Computed values

Compound & Space group & Case & Method & Remark & Result & measured \\
\hline
La3Ni2Cu3 & P-62m & - & DFT-r2SCAN & - & K$_{0}$ 57 GPa & - \\
cubic AgCu$_{2}$Mn & Fm$\bar{3}$m, no. 225 & u: 6.0, double counting: fixed, bands: r2scan, kelvin: 600 & r2SCAN+DMFT at 600 K with U = 6 eV and a fixed double counting & - & magnetic-ion share of the DMFT DOS at the gap edge where that share is smaller (0 if gapless or if a wide band sets the gap) 0.00 % & - \\
CuCrO2 & R-3m & - & r2SCAN+U+rVV10 & - & largest site-resolved magnetic moment 2.42 μ_B; magnetization 0.00 T; energy change from FM to the most stable non-FM ordering -10 meV per magnetic atom & ordered moment 2.8 μB (single crystal, for Cr, 5 K, neutron diffraction) \\
tetragonal CaInP & P4/nmm, no. 129 & - & r2SCAN+rVV10 & - & mean atomic volume 25.4 Å³ per atom & - \\
(201)-oriented tetragonal Cu$_{2}$Y$_{3}$ surface & P4/mbm, no. 127 & - & DFT-r2SCAN & - & surface formation energy 1.11 J/m2 & - \\
(310)-oriented orthorhombic Cu$_{2}$SSnTe$_{2}$ surface & Cmc2$_{1}$, no. 36 & - & DFT-r2SCAN & - & workfunction 5.01 eV & - \\
Li2MgZnN2 & I-42d & - & the RPA on the volume (on r2SCAN's orbitals) & - & V$_{0}$ (RPA) 9.95 Å³ per atom & - \\
Hg2CdZnS4 & I-42m & - & DFT-r2SCAN & - & electronic dielectric permittivity ε$_{el}$ (r2SCAN meta-GGA) 7.19 & - \\
orthorhombic Al$_{4}$C$_{4}$Si & Pnma, no. 62 & gap: HSE06, wavelength: 589, thickness: 500 & r2SCAN with independent particles and HSE06's gap, where absorption reaches 1 per μm & 1.45 eV above the gap & E(α = 1 μm⁻¹) 3.49 eV & - \\
orthorhombic B$_{2}$Mg$_{3}$O$_{6}$ & Pnnm, no. 58 & - & DFT-r2SCAN & - & K$_{0}$ 136 GPa & - \\
(110)-oriented orthorhombic Bi$_{2}$O$_{2}$S surface & Pnnm, no. 58 & - & r2SCAN+rVV10 & - & surface formation energy 0.77 J/m2 & - \\
(10$\bar{1}$0)-oriented hexagonal AlNTi$_{2}$ surface & P6$_{3}$/mmc, no. 194 & - & DFT-r2SCAN & - & workfunction 3.95 eV & - \\
(001)-oriented orthorhombic C$_{2}$MoTh surface & Pnma, no. 62 & - & DFT-r2SCAN & - & surface formation energy 1.78 J/m2 & - \\
tetragonal ordered AlSb$_{0.5}$P$_{0.5}$ & I$\bar{4}$2d, no. 122 & - & DFT-HSE06 & - & calculated minimum vertical gap between the valence and conduction bands 1.81 eV & - \\
rhombohedral BiMgO$_{3}$ & R3, no. 146 & - & DFT-r2SCAN & - & mean atomic volume 12.6 Å³ per atom & - \\
La3Re2O10 & C2/m & - & DFT-r2SCAN & the magnetic order is undecided & net spin moment 0.00 μB/atom & - \\
LaCu3Ni4O12 & Im-3 & (100) surface & DFT-r2SCAN & - & surface formation energy 1.49 J/m2 & - \\
(1$\bar{1}$1)-oriented triclinic Hf$_{3}$Ni$_{7}$ surface & P$\bar{1}$, no. 2 & nonmagnetic calculation & DFT-r2SCAN & - & surface formation energy 2.42 J/m2 & - \\
Sr3Y2O6 & I4/mmm & - & DFT-r2SCAN & - & net spin moment 0.00 μB/atom & - \\
(100)-oriented cubic F$_{3}$Sc surface & Pm$\bar{3}$m, no. 221 & - & DFT-r2SCAN & may be polar & surface formation energy 2.08 J/m2 & - \\
MnFe3Si4 & R3 & (2-1-13) surface & DFT-r2SCAN & - & surface formation energy 2.08 J/m2 & - \\
rhombohedral AuGa$_{4}$Rh$_{5}$ & R$\bar{3}$m, no. 166 & - & DFT-r2SCAN & - & ρ$_{calc}$ 11.71 g/cm³; ΔE vs. competing phases 8 meV atom⁻¹; cohesive energy (E$_{coh}$) 4.78 eV atom⁻¹; density of states at the Fermi level 0.33 per eV per atom & - \\
triclinic Hg$_{2}$P$_{2}$O$_{7}$·2H$_{2}$O & P$\bar{1}$, no. 2 & - & DFT-HSE06 & - & calculated bandgap 3.74 eV & - \\
Zr4AuIn3 & P4/mmm & - & DFT-r2SCAN & - & ρ$_{calc}$ 8.83 g/cm³; ΔE vs. competing phases 9 meV atom⁻¹; cohesive energy (E$_{coh}$) 4.63 eV atom⁻¹; density of states at the Fermi level 0.57 per eV per atom & - \\